{"formula": "PbSn2Ge", "sg": "I-42d", "xc": "r2SCAN+rVV10", "ΔEf [eV atom⁻¹]": 0.1}
{"formula": "Mn2VGa", "sg": "Fm-3m", "xc": "r²SCAN", "mass density [g/cm3]": 6.88, "energy relative to the most stable decomposition products [meV atom⁻¹]": -43, "cohesive energy (E_coh) [eV atom⁻¹]": 3.79, "density of states at the Fermi level [per eV per atom]": 0.50}
{"formula": "NbSe5", "sg": "P-1", "xc": "r2SCAN+rVV10", "exfoliation energy [meV/Å²]": 19.8, "non-dispersion part of the exfoliation energy [meV/Å²]": 4.92}
{"formula": "EuGe2-type CaSi2", "sg": "P-3m1", "xc": "r2SCAN+rVV10", "modulus of rigidity [GPa]": 39, "Young's modulus of elasticity [GPa]": 99}
{"formula": "Sm2NiRh", "sg": "P2_1/m", "case": "(0 0 1) surface plane", "xc": "RPA, on RPBE's structures", "ΔE_ads of CO at the RPA level [eV]": -1.92}
{"formula": "manganese metagermanate ilmenite", "case": "neutral vacancy on the O sublattice", "xc": "r²SCAN", "ΔM_tot per vacancy [Bohr magnetons]": 0.00}
{"formula": "LiZr4Te8", "sg": "C2/m", "case": "(0 0 1) surface plane", "xc": "r²SCAN", "N2 adsorption energy ΔE_ads in the molecular state from r2SCAN [eV]": -0.26}
{"formula": "Tl2Te5", "sg": "C2/m", "xc": "HSE", "calculated smallest direct gap [eV]": 0.43, "calculated energy gap including spin-orbit interaction [eV]": 0.00}
{"formula": "CuPdTe4", "sg": "P2/m", "case": "(0 1 1) surface plane", "xc": "r²SCAN", "remark": "perhaps lowered by a distortion", "surface energy σ [J m⁻²]": 0.3}
{"formula": "GdDy3Ni4", "sg": "Pm", "xc": "r²SCAN", "remark": "4f moments left out; the magnetic order is undecided", "net spin moment [μB/atom]": 0.9}
{"formula": "CrZrSbO6", "sg": "P4_2nm", "xc": "HSE06 (on a learned potential's structures, which DFT didn't relax again where its forces were small, with any size correction from that potential's own relaxations, and in HSE06's lattice)", "remark": "here with no correction for the supercell's size", "HSE06 migration barrier of interstitial Cu along the lowest-energy path [eV]": 0.916}
{"formula": "TmHfN2", "sg": "P4/mmm", "xc": "r²SCAN", "ΔEf [eV atom⁻¹]": -2.0}
{"formula": "Ti3GaC2 MAX phase", "case": "B interstitial defect", "xc": "r²SCAN", "Eb of one added B atom [eV]": -0.49, "change in cell volume induced by one extra boron atom [Å^3]": -0.9, "B-induced change in net cell magnetic moment (one atom added) [Bohr magnetons]": 0.00}
{"formula": "ErPtCu4", "sg": "R3m", "xc": "r²SCAN", "mass density [g/cm3]": 11.56, "energy relative to the most stable decomposition products [meV atom⁻¹]": 44, "density of states at the Fermi level [per eV per atom]": 0.52}
{"formula": "Ti8C3N2", "sg": "C2/m", "case": "S interstitial defect", "xc": "r²SCAN", "Eb of one added S atom [eV]": 2.08, "change in cell volume induced by one extra sulfur atom [Å^3]": 12.3, "S-induced change in net cell magnetic moment (one atom added) [Bohr magnetons]": 0.00}
{"formula": "Ca26CuF54", "sg": "Immm", "xc": "r²SCAN", "mass density [g/cm3]": 3.28, "energy relative to the most stable decomposition products [meV atom⁻¹]": 13, "cohesive energy (E_coh) [eV atom⁻¹]": 5.43}
{"formula": "hexagonal ditantalum nitride", "sg": "P-31m", "xc": "r2SCAN+rVV10", "ΔEf [eV atom⁻¹]": -1.1, "experiment": "formation enthalpy -270.7 kJ/mol (298.15 K, combustion bomb calorimetry)"}
{"formula": "filled β-Mn-type Mo3Pt2N", "case": "neutral vacancy on the N sublattice", "xc": "r²SCAN", "ΔM_tot per vacancy [Bohr magnetons]": 0.00}
{"formula": "IrPSe", "sg": "P2_13", "xc": "HSE", "calculated E_gap [eV]": 2.2}
{"formula": "Ti3NbC4", "sg": "Cmmm", "case": "non-spin-polarized", "xc": "r²SCAN", "mass density [g/cm3]": 5.66, "cohesive energy (E_coh) [eV atom⁻¹]": 7.29, "density of states at the Fermi level [per eV per atom]": 0.226}
{"formula": "HgAu2SiTeS3", "sg": "Cm", "xc": "a fit to the RPA's screening (on r2SCAN's bands)", "range-separation parameter of the model dielectric function [Å⁻¹]": 1.24}
{"formula": "Sc3Ag4Al4", "sg": "Immm", "case": "neutral Al vacancy, Al-rich", "xc": "DFT-LDA", "defect formation enthalpy ΔHf [eV]": 2.0}
{"formula": "Na2UTiO6", "sg": "P21/c", "xc": "HSEsol", "ΔEf [eV atom⁻¹]": -2.9}
{"formula": "Zr4Sb3", "sg": "I-43d", "case": "(1 0 0) surface plane", "xc": "r²SCAN", "surface energy σ [J m⁻²]": 1.2}